DFT results

| Compound | Symmetry | Case | Theory | Calculated band gap [eV] | lab value |
|---|---|---|---|---|---|
| Sr2InTaO6 | I4/m, #87 | - | HSE06@PBE | 6.08 | Sr2InTaO6 (P21/c): band gap 3.84 eV (powder, diffuse reflectance) |
| hafnium oxide (HfO2) | P4_2/nmc, #137 | - | HSE06 | 6.37 | HfO2 (P21/c): band gap 5.9 eV |
| tantalum trialuminide (TaAl3) | I4/mmm, #139 | lattice fixed to that of VAl3 | r2SCAN | 0.00 | unstrained TaAl3 (I4/mmm): band gap 0 eV (metallic, no gap) |
| HfSiC2 | P3m1 | - | PBEsol | 0.92 | - |
| Al4TeSe2S | P3m1, #156 | - | PBE+D3 | 0.61 | - |
| LuInGa2O6 | P-3m1, #164 | - | HSE06 | 3.61 | - |
| Cs4ZnCl6 | Im-3m, #229 | under 3 GPa | PBE | 3.95 | - |
| rutile tin dioxide | - | (001) plane strained biaxially by +1.6%, remaining dimensions unchanged | PBEsol | 0.60 | unstrained SnO2 (P42/mnm): band gap 3.5 eV (approximate) |